First-principles data

MACE-MPA-0 (machine-learned potential) predicts that orthorhombic CoVAs2 in Pmn21 has a shear modulus (VRH average) of 69.81 GPa, an isotropic Young's modulus in the Voigt–Reuss–Hill (VRH) scheme of 177.4 GPa, an isotropic Poisson ratio (VRH) of 0.271, a longitudinal sound velocity v_l (polycrystalline) of 5.499 km/s, a transverse wave speed c_T in a polycrystalline solid of 3.082 km/s and an elastic-constant Debye temperature T_D of 417.2 K.
WC gives monoclinic In2GeSiO7 in Cm an average electron effective mass of 0.29 mₑ.
DFT (PBEsol) gives trigonal In3P2As in P3m1 (remark: doubtful: the gap is so narrow that the bands may be crossed or inverted) a computed E_g of 0.14 eV.
MACE-MPA-0 (machine-learned potential) predicts that rhombohedral ordered InAl0.5Ga0.5O3 in R3 has a formation energy from the elements of -2.09 eV per atom.
r²SCAN+D3(BJ) gives KAuS5 in Ibam (remark: doubtful: it includes the strain energy of another functional's geometry) a formation energy from the elements of -0.47 eV per atom.
MEAM (force field) gives orthorhombic NiCu3 in Pmmm (biaxially strained by -1.2% in the (001) plane) a ΔE vs. the undeformed cell of 2.943 meV/atom and an average of the two in-plane principal stresses (tension taken as positive) of -3.424 GPa.
rVV10 gives trigonal ordered Sn1.5Si0.5C in P3m1 (biaxially strained by +1.2% in the (0001) plane) a DOS within ~0.2 eV of E_F of 0.296 states/eV per atom, a ΔE vs. the undeformed cell of 3.525 meV/atom and an average of the two in-plane principal stresses (tension taken as positive) of 2.260 GPa.
DFT (PBE) gives SnLa2TiO6 in R-3 (remark: without LO-TO splitting) a highest-frequency Γ mode without LO–TO splitting of 603 1/cm.
GFN1-xTB (tight binding) predicts that monoclinic GeSi5 in Pm has a computed E_g of 0.25 eV.
r2SCAN meta-GGA predicts that tetragonal ordered CsGe0.5Sn0.5BrCl2 in I4/mmm has an atomic volume of 33.4 Å3/atom.
WC predicts that tetragonal Pb3HfTi2O9 in P4/mmm (remark: doubtful: it includes the strain energy of another functional's geometry) has a formation energy from the elements of -2.43 eV per atom.
PBEsol+D3(BJ) predicts that rhombohedral ZnSnO3 (zinc metastannate) in R32 ((0001) in-plane biaxial strain of +2.4%, no out-of-plane cell relaxation) has a computed direct band gap of 0.808 eV. In the lab, unstrained ZnSnO3 (R-3) shows an optical gap of 3.7 eV (at an unstated temperature, by optical absorption).
DFT (PBEsol) predicts that trigonal PbSi5 in P3m1 has an elastic stiffness c33 of 143.9 GPa, an elastic stiffness c44 of 35.29 GPa, an isotropic Poisson ratio (VRH) of 0.289, a longitudinal sound velocity v_l (polycrystalline) of 5.320 km/s, a transverse wave speed c_T in a polycrystalline solid of 2.899 km/s and an elastic-constant Debye temperature T_D of 340.1 K.
PET-OMAD-S+D3(BJ) (machine-learned potential) predicts that orthorhombic ordered InP0.4As0.4Sb0.2 in Imm2 ((001) in-plane biaxial strain of +3%, no out-of-plane cell relaxation) has a ΔE vs. the undeformed cell of 18.35 meV/atom and an average of the two in-plane principal stresses (tension taken as positive) of 3.360 GPa.
MACE-MPA-0 (machine-learned potential) gives orthorhombic TiVO4 in Cmmm (biaxially strained by +0.8% in the (100) plane) a ΔE vs. the undeformed cell of 2.024 meV/atom and an average of the two in-plane principal stresses (tension taken as positive) of 3.774 GPa.
LAK predicts that ScBi2AlO6 in R3 has an average electron effective mass of 0.55 mₑ.
DFT (PBEsol) gives monoclinic PbSi2Ge3 in Cm (biaxially strained by +0.75% in the (100) plane) a DOS within ~0.4 eV of E_F of 0.131 states/eV per atom, a ΔE vs. the undeformed cell of 0.860 meV/atom and an average of the two in-plane principal stresses (tension taken as positive) of 0.757 GPa.
DFT (PBE) predicts that triclinic NaHZnP2O7 in P-1 (+1.5% strain applied along the [100] axis) has a maximum first-shell Na–neighbour separation r_max of 2.825 Å and an average transverse strain of -0.518 %.
HSE06 hybrid DFT gives orthorhombic CdSnO2 in Imma a computed E_g of 1.31 eV.
DFT-LDA predicts that monoclinic ordered SnS1.25Se0.75 in Cm (ordered, space group Cm, 33% unlike pairs) has an atomic volume of 22.6 Å3/atom.
RPBE gives WPt3 in I4/mmm (-2.25% biaxial strain in the (001) plane) a DOS within ~0.2 eV of E_F of 0.602 states/eV per atom, a mean magnitude of the group velocity on the Fermi surface of 4.947 10⁵ m/s, a ΔE vs. the undeformed cell of 17.97 meV/atom and an average of the two in-plane principal stresses (tension taken as positive) of -9.096 GPa.
r2SCAN meta-GGA gives monoclinic Cs2BiAsO4 in C2 (lattice parameters set to Cs2BiSbO4 values) a directional harmonic mean hole mass ⟨1/m_h*⟩⁻¹ of 3.295 mₑ.
DFT (PBEsol) gives hexagonal Na2MgSn in P63/mmc (+2% strain applied along the [0001] axis) an average transverse strain of -0.141 %.
r2SCAN meta-GGA gives corundum-type indium oxide in R-3c (+1.5% shear deformation between [1-100] and [0001]) a ΔE vs. the undeformed cell of 0.593 meV/atom and a τ of 0.988 GPa.